Computed values

We ran DFT-PBE on GaAl2N3 (P3m1, no. 156) ([0001] axis strained uniaxially by +1%) and found that its computed band gap is 2.66 eV. In the lab, GaAl2N3 (alloy, P63mc) shows a band gap of 4.87 eV (film, optical transmittance and reflectance).
When NaSi2N3 (Cmc21, no. 36) is calculated with DFT-PBEsol, the computed smallest direct gap is 4.329 eV.